With DFT (r2SCAN), we obtain for In<sub>2</sub>Co<sub>2</sub>Ir<sub>2</sub>FeMn (P-4m2) (P-4m2 chemical order, 33% hetero-pairs) an electronic density of states near the Fermi level (within about 0.4 eV) of 0.469 states/eV per atom, a DOS spin polarization near E<sub>F</sub> of -11.75 %, a maximum spin magnetic moment on a single atom of 3.559 Bohr magnetons and an energy relative to the P-4m2 ordering with 100% unlike pairs of -17.77 meV atom⁻¹.
Calculations on AlIn<sub>5</sub>P<sub>2</sub>As<sub>4</sub> (P4mm) (uniaxially strained by -1% along [110]) with DFT-PBEsol yield an electronic density of states near the Fermi level (within about 0.4 eV) of 0.449 states/eV per atom, an E(ε) − E(0) of 0.940 meV atom⁻¹ and a longitudinal stress in uniaxial tension (+) or compression (−) of -1.423 GPa.
With r2SCAN-L, we obtain for Au<sub>2</sub>SnH<sub>8</sub> (P-1) (remark: doubtful: the average over energy may be far from the value at the Fermi level itself, and can even change the other way) an electronic density of states near the Fermi level (within about 0.4 eV) of 0.036 states/eV per atom.
With hybrid DFT (HSE06), we obtain for ordered Al<sub>0.5</sub>In<sub>0.5</sub> (Amm2) an electronic density of states near the Fermi level (within about 0.4 eV) of 0.410 states/eV per atom.
Calculations on ordered Mo<sub>0.5</sub>W<sub>2.5</sub>Ir<sub>2</sub>Ni (Cm) with DFT-PBEsol yield an electronic density of states near the Fermi level (within about 0.4 eV) of 0.746 states/eV per atom.
With DFT-PBEsol, we obtain for ScAuAl (P-62c) (+1.6% biaxial strain in the (10-10) plane) an electronic density of states near the Fermi level (within about 0.4 eV) of 0.484 states/eV per atom and an average in-plane normal stress (+ tensile, − compressive) of 2.797 GPa.
Calculations on Ba6Bi3N2 (I4/mmm) (+2% uniaxial strain along [110]) with hybrid DFT (HSE06) (remark: doubtful: it relaxed to a cell whose proportions differ from the given one's by over 8%) yield an electronic density of states near the Fermi level (within about 0.4 eV) of 0.537 states/eV per atom, an E(ε) − E(0) of 1.636 meV atom⁻¹ and a longitudinal stress in uniaxial tension (+) or compression (−) of 0.793 GPa.
With hybrid DFT (HSE06), we obtain for ordered NiCoSi<sub>0.75</sub>Ge<sub>0.25</sub> (Pm) an electronic density of states near the Fermi level (within about 0.4 eV) of 0.472 states/eV per atom.
Calculations on Nb<sub>10</sub>Ta (C2/m) ((001) biaxial strain, ε = +0.5%) with DFT (r2SCAN) yield an electronic density of states near the Fermi level (within about 0.4 eV) of 1.366 states/eV per atom, an E(ε) − E(0) of 0.413 meV atom⁻¹ and an average in-plane normal stress (+ tensile, − compressive) of 0.654 GPa.
With DFT-PBEsol, we obtain for Cu<sub>7</sub>Ni<sub>5</sub> (P3m1) (external pressure of 1.5 GPa) an electronic density of states near the Fermi level (within about 0.4 eV) of 0.936 states/eV per atom, a DOS spin polarization near E<sub>F</sub> of -33.16 % and a maximum spin magnetic moment on a single atom of 0.444 Bohr magnetons.
Calculations on Sc3VHf3N8 (R-3m) with DFT (r2SCAN) yield an electronic density of states near the Fermi level (within about 0.4 eV) of 0.320 states/eV per atom.
Calculations on LaCoSn4 (Cmcm) (on the lattice of LaCoIn4) with SG4 yield an electronic density of states near the Fermi level (within about 0.4 eV) of 0.583 states/eV per atom.
Calculations on Al<sub>7</sub>P<sub>2</sub>N<sub>3</sub>Sb<sub>2</sub> (Cm) with OFR2 yield an electronic density of states near the Fermi level (within about 0.4 eV) of 0.127 states/eV per atom.
With DFT (r2SCAN), we obtain for PdPt<sub>2</sub>Co<sub>5</sub> (R3m) (non-spin-polarized) an electronic density of states near the Fermi level (within about 0.4 eV) of 2.073 states/eV per atom.
Calculations on NiAlMo<sub>8</sub>W<sub>2</sub> (P-1) with DFT-PBEsol yield an electronic density of states near the Fermi level (within about 0.4 eV) of 0.848 states/eV per atom.
With DFT (r2SCAN), we obtain for PtNi (P2/m) (+3% axial strain along [001] at fixed cross-section) an electronic density of states near the Fermi level (within about 0.4 eV) of 0.942 states/eV per atom, a DOS spin polarization near E<sub>F</sub> of -52.33 % and a maximum spin magnetic moment on a single atom of 0.965 Bohr magnetons. Experimentally, unstrained Ni0.5Pt0.5 (alloy, Fm-3m) has an ordered moment of 0.28 μB (for Ni, magnetic diffuse neutron scattering).